Simulation summary

Al3P2As (C222)
functional: DFT-PBEsol
computed band gap: 1.2 eV

NaCuHfN2 (P-4m2)
functional: GW (G₀W₀@LDA)
computed band gap: 1.0 eV

Y5Si3H (P6_3/mcm)
functional: DFT-r2SCAN
computed band gap: 0.0 eV

PdInSn2 (P-3m1)
functional: DFT-PBEsol
computed band gap: 0.0 eV

PbSi2C3 (Imm2), +0.8% strain applied along the [010] axis
functional: PBE0@PBE
computed band gap: 2.1 eV

SrGaAl2Si (P-3m1)
functional: RPBE
computed band gap: 0.0 eV

Co3NiAl4 (R3), -1.5% uniaxial strain along [11-20]
functional: DFT (LDA)
computed band gap: 0.0 eV

NbWSi4 (Amm2)
functional: DFT-PBE
computed band gap: 0.0 eV

elpasolite Cs2KInF6 (Fm-3m)
functional: PBE+D3+SOC
computed band gap: 5.5 eV

CO2 (carbon dioxide) (Fm-3m)
functional: HSEsol
computed band gap: 0.0 eV

MgTiO3 (magnesium titanium trioxide) (Pm-3m)
functional: DFT-PBEsol
computed band gap: 1.7 eV
measured: MgTiO3 (geikielite, R-3): band gap = 3.7 eV

θ-Al2O3 (C2/m)
functional: PW91
computed band gap: 4.7 eV
measured: band gap = 7.4 eV (θ)

2H-SnS2 (P-3m1), -1.6% biaxial strain in the (0001) plane
functional: GW (G₀W₀@PBE)
computed band gap: 2.2 eV
measured: unstrained SnS2 (hexagonal, P-3m1): band gap = 2.22 eV (300 K)

ordered In0.5GaAl0.5O3 (R3), -1.5% strain applied along the [1-100] axis
functional: HSE06@PBE
computed band gap: 4.0 eV

Mn3Ir (P6_3/mmc), +1.5% strain applied along the [1-100] axis
functional: DFT-PBE
computed band gap: 0.0 eV
measured: unstrained Mn3Ir (L12 (AuCu3 type), Pm-3m): band gap = 0 eV (metallic, no gap)

ordered In0.2Ga0.8P (Imm2), +4.5% strain applied along the [100] axis
functional: WC
computed band gap: 0.9 eV

CuPt-ordered In0.5Al0.5P
functional: HSE06@PBE
computed band gap: 2.1 eV
measured: In0.5Al0.5P (alloy, F-43m): smallest direct gap = 2.69 eV (film, 5 K)

InAlSe3 (C2/m), +1.5% uniaxial strain along [100]
functional: DFT-PBE
remark: doubtful: the gap is so narrow that the bands may be crossed or inverted
computed band gap: 0.1 eV

Ag2PdO2 (Immm)
functional: LAK
computed band gap: 0.3 eV

GeSSe, two-dimensional crystal, uniaxial ΔL/L0 = -1.2% along the in-plane direction orthogonal to a shortest lattice vector
functional: DFT-HSE06
computed band gap: 0.5 eV

RePtSb (F-43m)
functional: AM05
computed band gap: 0.0 eV

kappa-Fe3AlC (Pm-3m)
functional: AM05
computed band gap: 0.0 eV

ordered WS1.25Se0.75 (Pm), Pm configuration, 46% heteroatomic pairs
functional: r²SCAN0
computed band gap: 2.1 eV

ZnGeO2 (P4mm)
functional: rev-vdW-DF2
computed band gap: 1.5 eV